r2SCAN predicts that Ag3CuS2 (space group R-3m) has a m_h* (harmonic average over directions) of 0.548 m₀, a C11 of 64.73 GPa, a C12 of 64.75 GPa, a C13 of 43.84 GPa and a C33 of 50.05 GPa. r2SCAN gives Hf3TaCN3 (space group Pmm2) (remark: doubtful: the k-mesh, or the interpolation on it, may be too coarse) an average DOS within approximately ±0.2 eV of the Fermi level of 0.285 states/eV per atom. HSE06 gives cubic Mg2Si (+3% biaxial strain parallel to (110), zero out-of-plane strain) a calculated min. direct gap of 2.083 eV. Experiment gives unstrained Mg2Si (Fm-3m) a smallest direct gap of 2.17 eV (roughly, at 77 K, by reflectivity). HSE06+D3 gives H5NBr2 (space group Imm2) (at 4 gigapascals) a calculated min. direct gap of 6.119 eV. AM05 gives WAl5 (space group R32) (remark: without LO-TO splitting) a highest optical phonon frequency at Γ of 420 cm⁻¹. LDA predicts that Ga4AlSb4As (space group Imm2) has a heat of formation of -0.2 eV/atom. PBEsol gives ZnN6 (space group C2) (biaxial ε_∥ = -1.6%, (001) plane) (remark: without LO-TO splitting) a highest optical phonon frequency at Γ of 2227 cm⁻¹. HSE06 gives chalcopyrite CuGaS2 an a-axis length of 5.365 Å, a length of lattice vector c of 10.53 Å, a mass density of 4.324 g/cc, a mean nearest-neighbour (NN) spacing of 2.301 Å and a minimum first-shell distance around S of 2.293 Å. As measured, CuGaS2 (I-42d) has a = 5.35 Å (chalcopyrite, 300 K) and a density of 4.35 g/cm³ (gallite, calculated from X-ray cell). PBEsol gives ordered Mg0.25Cd0.75S (space group C2/m) a minimum optical phonon frequency ω_min at the Γ point (imaginary modes negative) of 72.06 cm⁻¹. evGW0@PBEsol gives In2GaAlP4 (space group R3m) a calculated min. direct gap of 1.811 eV. PBEsol+SOC gives V6Mn4CoPd (space group I4/mmm) a net spin moment of 0.1 μB per atom. PBEsol gives HfRhP (space group P-62m) an average DOS within approximately ±0.2 eV of the Fermi level of 0.400 states/eV per atom, a G_H of 97.00 GPa, a Young's modulus (Voigt–Reuss–Hill average) of 253.7 GPa, a C11 of 343.7 GPa, a C12 of 155.3 GPa and a C13 of 163.9 GPa. r2SCAN gives GaIn4BAs6 (space group Cm) a calculated bandgap of 0.0 eV. r2SCAN gives BeSiP2 (space group I-42d) a V/N of 17 Å³ per atom. PBEsol predicts that Mg3Pt2ZnSi2 (space group P3m1) has a bulk modulus B_0 of 114 GPa. LAK predicts that MgY3O (space group Pm-3m) has a V/N of 23 Å³ per atom. r2SCAN gives CoIrGe2 (space group Pmc21) (on the lattice of RuIrGe2) a net spin moment of 0.2 μB per atom. HSE06 gives Zr6AlGa2N3 (space group C2/m) a heat of formation of -1.2 eV/atom. r2SCAN predicts that YPdSn (space group P-62m) has a bulk modulus B_0 of 103 GPa. HSE06 predicts that NbVRu2 (space group P4/mmm) has an average DOS within approximately ±0.2 eV of the Fermi level of 1.109 states/eV per atom and a mean Fermi velocity ⟨v_F⟩ of 4.291 10⁵ m/s. PBEsol predicts that Zn2TiO4 (space group Imma) has a minimum optical phonon frequency ω_min at the Γ point (imaginary modes negative) of -34.41 cm⁻¹. SCAN predicts that Cs4GaI5 (space group I4) has a calculated bandgap of 3.7 eV. r2SCAN predicts that BaPdZn2In (space group Imm2) (at 2 gigapascals) has a V/N of 23 Å³ per atom. BEEF-vdW gives Ni3Sb (space group P63/mmc) an average DOS within approximately ±0.2 eV of the Fermi level of 0.835 states/eV per atom. PBEsol predicts that CdZnTe2 (space group R3m) has a heat of formation of -0.4 eV/atom. LDA gives Cu2HgSiS4 (space group Pmn21) a V/N of 18 Å³ per atom. r2SCAN predicts that LiRuIn2 (space group Fm-3m) has a mass density of 8.304 g/cc, a mean nearest-neighbour (NN) spacing of 2.799 Å, an a-axis length of 6.464 Å and an average distance from the Ru site to its 8 nearest neighbors of 2.799 Å. In the lab, it shows a = 6.439 Å (diffraction). MACE-MPA-0 (machine-learned potential) predicts that Sr2HgO2Br2 (space group C2/m) (remark: without LO-TO splitting) has a highest optical phonon frequency at Γ of 543 cm⁻¹. PBEsol predicts that Na2CdSnS4 (space group I-4) (applied [110]–[001] shear of +1.12%) has a minimum optical phonon frequency ω_min at the Γ point (imaginary modes negative) of 67.38 cm⁻¹, a ⟨ε_∞⟩ of 4.632 and a static refractive index n(0) averaged over directions of 2.152. SCAN+rVV10 predicts that Rb2TeO4 (space group I-42m) has a V/N of 29 Å³ per atom. MACE-MPA-0 (machine-learned potential) gives Mg2Zn3HgO6 (space group C2) (remark: doubtful: the cell and its end members may not have kept one structure) a ΔE_mix vs. C2/m Mg5HgO6 and C2/m Zn5HgO6 of 1.017 meV/atom. HISS+SOC predicts that WO3 (space group Pbcm) (+1.5% uniaxial strain along [100], other dimensions held) has a calculated bandgap of 3.2 eV. As measured, unstrained WO3 (P21/c) has a band gap of 2.6 eV.